{"formula": "GaAl3PSb3", "sg": "R3m, rhombohedral", "xc": "HSE12s", "mean atomic volume [Å3/atom]": 27.0}
{"formula": "K2HSeI", "sg": "P21/m, monoclinic", "xc": "PBEsol", "mean atomic volume [Å3/atom]": 32.0}
{"formula": "Pt8NiPd", "sg": "P4/m, tetragonal", "case": "-0.8% (001) biaxial strain", "xc": "CHGNet 0.3.0 (machine-learned potential)", "mean atomic volume [Å3/atom]": 15.2}
{"formula": "CaLaIrZn", "sg": "Amm2, orthorhombic", "xc": "PBEsol", "mean atomic volume [Å3/atom]": 23.7}
{"formula": "ordered Zr0.5Ti1.5Ta", "sg": "P4/mmm, tetragonal", "xc": "optB86b-vdW", "mean atomic volume [Å3/atom]": 18.1}
{"formula": "AuInGa2", "sg": "P4/mmm, tetragonal", "xc": "PBEsol", "mean atomic volume [Å3/atom]": 19.3}
{"formula": "BaSiP2O8", "sg": "C2/m, monoclinic", "case": "-3% [010] uniaxial strain", "xc": "PET-OMAD-S+D3(BJ) (machine-learned potential)", "mean atomic volume [Å3/atom]": 12.1}
{"formula": "ZrSnTe4", "sg": "I-4, tetragonal", "xc": "PET-OMAD-S (machine-learned potential)", "mean atomic volume [Å3/atom]": 35.6}
{"formula": "LiCa2PSe", "sg": "P4/mmm, tetragonal", "case": "-4.5% (001) biaxial strain", "xc": "LDA", "mean atomic volume [Å3/atom]": 22.4}
{"formula": "Ba3Sn2O7", "sg": "Cmmm, orthorhombic", "case": "+2% (001) biaxial strain", "xc": "MACE-MPA-0+D3(BJ) (machine-learned potential)", "mean atomic volume [Å3/atom]": 16.4}
{"formula": "CaCuGa6", "sg": "P4/mmm, tetragonal", "xc": "MACE-MPA-0 (machine-learned potential)", "mean atomic volume [Å3/atom]": 19.0}
{"formula": "Y2CuAgC", "sg": "P4/mmm", "xc": "MACE-MPA-0 (machine-learned potential)", "mean atomic volume [Å3/atom]": 19.3}
{"formula": "LaAuGaAl2", "sg": "Imm2, orthorhombic", "xc": "MACE-MPA-0 (machine-learned potential)", "mean atomic volume [Å3/atom]": 21.0}
{"formula": "CdLaAg2", "sg": "R-3m, rhombohedral", "xc": "mBEEF", "mean atomic volume [Å3/atom]": 23.9}
{"formula": "BaAu2Ga2", "sg": "I4/mmm", "xc": "vdW-DF-cx", "mean atomic volume [Å3/atom]": 22.9}
{"formula": "KMg4Sb3", "sg": "R-3m, rhombohedral", "xc": "r2SCAN", "mean atomic volume [Å3/atom]": 30.5}
{"formula": "MnP-type PtGe", "xc": "HSE06", "mean atomic volume [Å3/atom]": 16.3, "measured": "volume 16.14 Å³/atom (diffraction)"}
{"formula": "Hf4AuGeN2", "sg": "P-6m2, hexagonal", "xc": "MACE-MPA-0 (machine-learned potential)", "mean atomic volume [Å3/atom]": 15.6}
{"formula": "BSi2P", "sg": "I-42d", "case": "+1.2% uniaxial strain along [100]", "xc": "PBEsol", "mean atomic volume [Å3/atom]": 15.2}
{"formula": "ordered LaAs0.5Sb0.5", "sg": "P4/mmm, tetragonal", "xc": "LDA", "mean atomic volume [Å3/atom]": 30.6}
{"formula": "CdGaPSe", "sg": "R3m, rhombohedral", "xc": "WC", "mean atomic volume [Å3/atom]": 24.0}
{"formula": "Pd5Sn", "sg": "C2/m, monoclinic", "xc": "r2SCAN-L", "mean atomic volume [Å3/atom]": 16.0}
{"formula": "CdMg4O5", "sg": "I-4m2", "xc": "r2SCAN0", "mean atomic volume [Å3/atom]": 12.4}
{"formula": "ZrRhPtAu", "sg": "Pmmm, orthorhombic", "xc": "PBEsol", "mean atomic volume [Å3/atom]": 16.0}
{"formula": "Co4P4SeS3", "sg": "R3, rhombohedral", "xc": "PBE0-1/3", "mean atomic volume [Å3/atom]": 13.4}
{"formula": "HfTaO4", "sg": "I41md", "xc": "PBEsol", "mean atomic volume [Å3/atom]": 12.1}
{"formula": "WAl", "sg": "P4/mmm, tetragonal", "xc": "PBEsol", "mean atomic volume [Å3/atom]": 15.1}
{"formula": "MoSi2-type Cr2Al", "case": "-1.6% (110) biaxial strain", "xc": "PBEsol", "mean atomic volume [Å3/atom]": 11.9}
{"formula": "NaInSe2", "sg": "R-3m, rhombohedral", "xc": "PBEsol", "mean atomic volume [Å3/atom]": 23.8, "measured": "volume 23.79 Å³/atom (diffraction)"}
{"formula": "In4AlSb3P2", "sg": "Cm, monoclinic", "xc": "optB86b-vdW", "mean atomic volume [Å3/atom]": 30.2}
{"formula": "Zn2Co2N", "sg": "P4/mmm", "xc": "PBEsol", "mean atomic volume [Å3/atom]": 10.8}
{"formula": "LiNbO3-type MgTiO3", "case": "-0.5% [0001] uniaxial strain", "xc": "SCAN", "mean atomic volume [Å3/atom]": 10.1, "measured": "unstrained MgTiO3 (R-3): volume 10.26 Å³/atom (diffraction)"}